Simulation summary

Q: What does r²SCAN+rVV10 give for orthorhombic Cd(HF2)2 (space group Fddd)?
A: The energy of formation is -2.06 eV per atom.

Task: estimate the DFT-r2SCAN result for the orthorhombic Mg-Zr compound MgZr8 (150) surface (space group Cmcm).
Answer: work function 3.36 eV

Task: estimate the r²SCAN+rVV10 result for Fe3CoGa (space group R-3m).
Answer: largest atomic moment 2.87 μB, magnetisation 1.84 T, size of the spin polarisation at Fermi level 48 % and lead of parallel spins over the best other order 89 meV per magnetic atom

Q: What does DFT-HSE06 give for monoclinic BiZnVO5 (bismuth zinc vanadium oxide) (space group P2_1/c)?
A: The net moment is 0.00 μB per atom.

Q: What does DFT-r2SCAN give for tetragonal Sc-Pd-Au compound ScPd4Au4 (space group I4/mmm)?
A: The bulk modulus is 161 GPa.

Task: estimate the r²SCAN+U result for MgV4O8 (space group Imm2).
Answer: shear modulus 60 GPa and Young's modulus 156 GPa

Task: estimate the DFT-r2SCAN result for trigonal Li18PdTa17O36 (lithium palladium tantalum oxide) (space group P3m1).
Answer: volume 9.6 Å³ per atom

Q: What does r²SCAN+U+rVV10 give for the (112) surface of BiNiO3 (space group P-1)?
A: The ionization potential is 6.29 eV.

Q: What does DFT-HSE06 give for orthorhombic K2SnTe2 (potassium tin telluride) (space group Cmc2_1)?
A: The calculated least direct gap is 1.76 eV and the calculated band gap with spin-orbit coupling is 1.55 eV.

Q: What does r²SCAN+rVV10 give for rhombohedral Sc5Bi4Se (scandium bismuth selenide) (space group R-3m)?
A: The energy of formation is -1.03 eV per atom.

Q: What does r²SCAN+rVV10 give for rhombohedral YSbSe3 (space group R3m)?
A: The density is 5.37 g/cm³, the energy above competing phases is 52 meV/atom and the cohesive energy is 4.23 eV/atom.

Task: estimate the DFT-r2SCAN result for cubic Hf2Rh6H (hafnium rhodium hydride) (space group Fm-3m).
Answer: volume 13.5 Å³ per atom

Task: estimate the DFT-r2SCAN result for the (001) surface of Mo4N3 (space group C2/m).
Answer: surface energy 1.76 J/m²

Q: What does r²SCAN+D4 give for monoclinic Zn8MoP8Se7S16 (space group Cm)?
A: The calculated band gap is 0.72 eV.

Task: estimate the DFT-r2SCAN result for the trigonal Ir-Pd compound Ir2Pd (01-13) surface (space group P-3m1).
Answer: surface energy 2.44 J/m²

Measurements on MgSb2O6 (P42/mnm) find an optical gap of 4.3 eV (powder, optical).
Task: estimate the DFT-HSE06 result for byströmite (MgSb2O6).
Answer: calculated least direct gap 3.27 eV

Q: What does DFT-r2SCAN give for orthorhombic Hf4BN2 (space group Cmcm)?
A: The calculated band gap is 0.00 eV.

Q: What does DFT-r2SCAN give for orthorhombic ScFe2SiC (space group Cmcm)?
A: The shear modulus is 76 GPa and the Young's modulus is 197 GPa.

Task: estimate the r²SCAN+D4 result for trigonal Zr2PI2 (space group P-3m1).
Answer: net moment 0.00 μB per atom

Task: estimate the DFT-r2SCAN result for monoclinic Tl2Te3 (thallium telluride) (space group C2/c).
Answer: net moment 0.00 μB per atom

Q: What does DFT-r2SCAN give for hexagonal Ta3AlB8 (tantalum aluminum boride) (space group P6/mmm) (face: (1 0 4))?
A: The mean surface energy of the equilibrium shape is 1.67 J/m², the flatness of the equilibrium shape is 1.83, the elongation of the equilibrium shape is 1, the sphericity of the equilibrium shape is 0.87 and the formation energy of a 5 nm particle is -0.395 eV per atom.

Q: What does DFT-r2SCAN give for the (101) surface of CeTmRu (space group Pnma)?
A: The surface energy is 1.30 J/m².

Q: What does DFT-r2SCAN give for the (20-1) facet of monoclinic Zn3Al2S6 (zinc aluminum sulfide) (space group C2)?
A: The surface energy is 0.60 J/m².

Task: estimate the DFT-r2SCAN result for the (10-14) surface of Zr5N4 (space group P-3m1).
Answer: surface energy 1.74 J/m²

Task: estimate the DFT-r2SCAN result for lithium in an interstitial position (Li_i) in trigonal Mn2Fe(CN)6 (space group P-31m).
Answer: binding energy of one added Li atom -0.37 eV, voltage for one added Li atom -0.37 V, volume that one added Li atom takes up 2.4 Å³ and change of the cell's net moment with one Li atom added 1 μB

Q: What does r²SCAN (on a learned potential's structures, which DFT didn't relax again where its forces were small, with any size correction from that potential's own relaxations) give for orthorhombic MgVO3 (magnesium vanadium oxide) (space group Cmcm) (ion: Cu, by: interstitial, directions: 1)?
A: The migration barrier for interstitial Cu along the easiest path is 0.226 eV.

Q: What does r²SCAN+rVV10 give for α-AgGaO2?
A: The energy of formation is -1.47 eV per atom.

Q: What does DFT-r2SCAN give for monoclinic NiFe2Se4 (nickel iron selenide) (space group C2/m)?
A: The volume is 18.4 Å³ per atom.

Task: estimate the DFT-r2SCAN result for X1-Tb2SiO5.
Answer: volume 12.6 Å³ per atom

Q: What does r²SCAN+rVV10 give for hexagonal Ta2N (space group P-31m)?
A: The volume is 13.2 Å³ per atom.

Q: What does DFT-HSE06 give for monoclinic Cu2HgGeSeS3 (space group Cm)?
A: The calculated band gap is 0.94 eV.

Q: What does r²SCAN+rVV10 give for tetragonal In2AlSb3 (indium aluminum antimonide) (space group I-4m2)?
A: The shear modulus is 25 GPa and the Young's modulus is 65 GPa.